Calculated properties

| crystal | symmetry | case | theory | remark | result | measured |
|---|---|---|---|---|---|---|
| trigonal Ge1 Li1 P1 | P3m1, trigonal | - | LDA (VWN) | - | m_h* (harmonic average over directions) 0.505 m_0 | - |
| orthorhombic cesium zinc iodide CsZnI3 | Cmc2_1, orthorhombic | - | DFT-r2SCAN | - | largest Zn–ligand distance in the first coordination shell 2.692 Å | - |
| tetragonal Br4 K2 Te1 | I4/mmm, tetragonal | - | DFT-PBEsol | - | frequency of the lowest Γ-point optical mode (negative values denote imaginary frequencies) 35.48 1/cm; average high-frequency dielectric constant 3.696; long-wavelength refractive index n_∞ averaged over polarisation directions 1.923; birefringence Δn (n_e − n_o) -0.409 | - |
| tetragonal lanthanum magnesium platinum germanide LaMgPtGe2 | I-4m2, tetragonal | - | PET-OMat-S (machine-learned potential) | without LO-TO splitting | highest-frequency Γ mode without LO–TO splitting 290 1/cm | - |
| rhombohedral gallium indium sulfide GaInS2 | R3m, rhombohedral | - | DFT-PBEsol | doubtful: it relaxed to a cell whose proportions differ from the given one's by over 8% | C44 27.36 GPa; ν_VRH 0.290; aggregate compressional wave velocity V_P 4.314 km/s; polycrystalline transverse sound velocity 2.344 km/s; Θ_D (elastic) 287.2 K | - |
| orthorhombic Zr-Ta-Al compound ZrTaAl | Imma, orthorhombic | - | r2SCAN+SOC | - | calculated bandgap energy 0.0 eV | - |
| rhombohedral Br1 Cs1 F6 | R-3m, rhombohedral | +2.25% equibiaxial strain in (11-20), other strain components zero | DFT-r2SCAN | without LO-TO splitting | highest-frequency Γ mode without LO–TO splitting 557 1/cm | unstrained Br1 Cs1 F6 (R-3): highest zone-centre phonon = 562 cm⁻¹ (powder, Raman) |
| In2GaAl3P6 | P31m | - | DFT-PBEsol | - | static dielectric constant 12 | - |
| L12 Pt3Mg | - | - | DFT-r2SCAN | without LO-TO splitting | highest-frequency Γ mode without LO–TO splitting 273 1/cm | - |
| triclinic P3 Si2 Sn1 | P1, triclinic | - | rVV10 | doubtful: it relaxed to a cell whose proportions differ from the given one's by over 8% | atomic volume 23 Å3/atom | - |
| NaAgF2 | P63/mmc | - | DFT-r2SCAN | - | frequency of the lowest Γ-point optical mode (negative values denote imaginary frequencies) 50.73 1/cm; average high-frequency dielectric constant 2.682; long-wavelength refractive index n_∞ averaged over polarisation directions 1.637; birefringence Δn (n_e − n_o) -0.077 | - |
| orthorhombic cesium magnesium silver sulfide CsMgAgS2 | Cmme, orthorhombic | biaxially strained by -1.5% in the (010) plane | AM05 | - | calculated bandgap energy 2.4 eV | - |